ZnGa2GeN4 [I-42m] by LDA → volume 11.2 Å³/atom
orthorhombic IrCoZr2La [Cmcm] by r2SCAN → volume 21.4 Å³/atom
Zn4S3Se [P-4m2], at 8 GPa by r2SCAN+D4+SOC → volume 18.4 Å³/atom
hexagonal SiO2 [P6322], uniaxial strain ε = +0.8% along [0001] by HSE06 → volume 15.9 Å³/atom; vs observed: unstrained SiO2 (P3221): volume = 12.56 Å³/atom (298 K, diffraction)
tetragonal MoSc2Si5 [I4mm] by r2SCAN → volume 15.2 Å³/atom
orthorhombic In2BP3 [Imm2] by r2SCAN → volume 20.2 Å³/atom
Ca2PBr [R-3m] by LDA → volume 24.9 Å³/atom
hexagonal Ti2S [P63/mmc] by mBEEF → volume 15.9 Å³/atom; vs observed: Ti2S (Pnnm): volume = 14.72 Å³/atom (diffraction)